Simulation summary

- Rb2HgTe2O6 [C2/m]: Meep, on r2SCAN with the gap of HSE06 efficiency of a flat lens's zone at 532 nm 19.8 %
- NiIrB [Fdd2]: r2SCAN root-mean-square Fermi velocity 2.53 10⁵ m/s, plasma frequency along a 2.93 eV, plasma frequency along b 2.56 eV, plasma frequency along c 3.03 eV
- CdCuAgSiTe4 [I-4]: r2SCAN+rVV10 energy of formation -0.19 eV/atom
- ordered Zr0.75Ti0.25N [R-3m]: isotropic Eliashberg theory in r2SCAN superconducting temperature by isotropic Eliashberg theory 13.1 K
- ordered Cs1.5Na0.5S [Ibam]: r2SCAN+rVV10 bulk modulus 18 GPa
- ilmenite-type MnNiO3, temperature: 300: r2SCAN+U (remark: without scattering by spins) lattice thermal conductivity in its best direction at 300 K by the Boltzmann equation in r2SCAN+U 26.05 W/(m K), mean lattice thermal conductivity with one isotope of each element at 300 K by the Boltzmann equation in r2SCAN+U 25.54 W/(m K), lattice thermal conductivity along a at 300 K by the Boltzmann equation in r2SCAN+U 26.05 W/(m K), lattice thermal conductivity along b at 300 K by the Boltzmann equation in r2SCAN+U 26.05 W/(m K), lattice thermal conductivity along c at 300 K by the Boltzmann equation in r2SCAN+U 23.18 W/(m K)
- β-TiAl2O5: r2SCAN, Reuss's bound at 300 K Reuss bulk modulus at 300 K by r2SCAN 190.9 GPa
- chekhovichite (Bi2Te4O11): r2SCANh electronic permittivity 4.72, lowest optical vibration at Γ 22 cm⁻¹, highest vibration at Γ, with the longitudinal shift 794 cm⁻¹
- In2Ag5Cl12 [C2/m]: r2SCAN bulk modulus 27 GPa
- nickeline (NiAs): linear response in r2SCAN electron-phonon coupling λ 0.47
- ScAsTe [Pnma], (102) surface: r2SCAN+D4 (remark: may be polar) surface energy 0.74 J/m2
- Ag2Ba3 [I4/mmm]: r2SCAN+rVV10, from the Fermi surface mean plasma frequency 3.42 eV
- V2SrO6 [Pnma]: r2SCAN net moment 0.00 μB/atom
- melilite-type Be2LiNa2F7, (102) facet: r2SCAN surface energy 0.44 J/m2
- InCd2NaTe4 [I-42m]: r2SCAN+rVV10 density 5.03 g/cm³, energy above competing phases 25 meV/atom, cohesive energy 2.64 eV/atom
- LiMgPtGe [F-43m], pH: 7: a Pourbaix diagram (r2SCAN, with tabulated energies of ions and oxides) driving force to decompose in water at pH 7 and 1.23 V 3.67 eV per atom, share of its atoms other than O and H that dissolve or leave as gas at pH 7 and 1.23 V 75 %, volume of the solids with oxygen that it turns into at pH 7 and 1.23 V, over its own 0.5